Task: estimate the r²SCAN+U result for Cs2CrTiCl6 [C2/m].
Answer: volume 28.8 Å³ per atom

Q: What does r²SCAN+rVV10 give for Rb3GdF6 [P-3m1]?
A: The volume is 19.1 Å³ per atom.

Q: What does HSE06 give for AgZnAs [F-43m]?
A: The volume is 19.7 Å³ per atom.

Q: What does r²SCAN+rVV10 give for TaNbB2O8 [I-4m2]?
A: The volume is 8.8 Å³ per atom.

In the lab, AgIrF7 (Pnma) shows a volume of 15.35 Å³/atom (diffraction).
Task: estimate the r2SCAN result for AgIrF7 [C2/m].
Answer: volume 17.6 Å³ per atom

Q: What does r2SCAN give for CoNiGa2 [P4/mmm]?
A: The volume is 11.8 Å³ per atom.

Q: What does r2SCAN give for CrFeCo2 [P4/mmm]?
A: The volume is 11.4 Å³ per atom.

Q: What does r2SCAN give for Cs2Sc2Sn3O10 [C2/m]?
A: The volume is 15.0 Å³ per atom.

Task: estimate the r2SCAN result for KLaTc2O6 [R32].
Answer: volume 12.3 Å³ per atom

Q: What does PBE give for SrAu2Al2 [P4/nmm]?
A: The volume is 21.7 Å³ per atom.

Q: What does r²SCAN+rVV10 give for LiH7S4O16 [P-1]?
A: The volume is 10.5 Å³ per atom.

In experiments on BaFe2S3 (Cmcm), the volume is 21.70 Å³/atom (diffraction).
Q: What does r²SCAN+rVV10 give for BaFe2S3 [Cmcm]?
A: The volume is 21.9 Å³ per atom.

Q: What does r²SCAN+U give for Co2F7 [P-1]?
A: The volume is 12.1 Å³ per atom.

Q: What does r2SCAN give for CaEu(CO3)2 [Pmn2_1]?
A: The volume is 12.0 Å³ per atom.

Q: What does PBE give for CsTi2Cl9 [R3m] (no spin)?
A: The volume is 38.2 Å³ per atom.

Task: estimate the r²SCAN+U result for LiAlVF6 [P312].
Answer: volume 10.1 Å³ per atom

Q: What does r2SCAN give for LiEu2N [P-3m1]?
A: The volume is 24.7 Å³ per atom.

Q: What does r2SCAN give for Y4MnS7 [Cm]?
A: The volume is 22.0 Å³ per atom.

Task: estimate the r2SCAN result for ScMnSb [P-62m].
Answer: volume 20.1 Å³ per atom

Q: What does r²SCAN+U give for MnNbO4 [I4_1md]?
A: The volume is 11.2 Å³ per atom.

Task: estimate the r²SCAN+U+rVV10 result for MnCl [P2_1/m].
Answer: volume 22.0 Å³ per atom

Q: What does r2SCAN give for Sr3OsO6 [P2_1/c]?
A: The volume is 14.7 Å³ per atom.

Task: estimate the r²SCAN+U+rVV10 result for RbCrCl3 [P4/mbm].
Answer: volume 24.8 Å³ per atom

Q: What does r2SCAN give for Ag6Al2Si2O9 [P1]?
A: The volume is 14.1 Å³ per atom.

Q: What does r²SCAN+rVV10 give for VOF [P2_13]?
A: The volume is 9.8 Å³ per atom.

Task: estimate the r²SCAN+rVV10 result for Ca5H [R-3m].
Answer: volume 33.7 Å³ per atom

Task: estimate the r²SCAN+rVV10 result for TaNI [Pmmn].
Answer: volume 21.8 Å³ per atom

Task: estimate the r²SCAN+U result for Sr2NiIrO6 [I4/m].
Answer: volume 12.2 Å³ per atom

Task: estimate the r2SCAN result for K9Rh2O9 [P1].
Answer: volume 18.8 Å³ per atom

In experiments on KBO2 (R-3c), the volume is 14.37 Å³/atom (diffraction).
Q: What does PBE give for KBO2 [I-42d]?
A: The volume is 10.3 Å³ per atom.

Task: estimate the r2SCAN result for WGaB [Cmcm].
Answer: volume 11.6 Å³ per atom

Q: What does HSE06 give for CsLi(ClO4)2 [C2]?
A: The volume is 17.8 Å³ per atom.